Simulation summary

| Compound | Symmetry | Theory | Average volume per atom [Å³ per atom] | observed |
|---|---|---|---|---|
| Cl2 H1 K1 | R-3m | BEEF-vdW | 32.0 | - |
| Ge | Cmcm | r2SCAN+SOC | 19.3 | Ge (Fd-3m): volume 22.64 Å³/atom (298 K, diffraction) |
| Al1 Cu3 | Pmmm | GGA-PBEsol | 12.1 | - |
| NaCaSb | F-43m | PET-OMat-S+D3(BJ) (machine-learned potential) | 32.0 | - |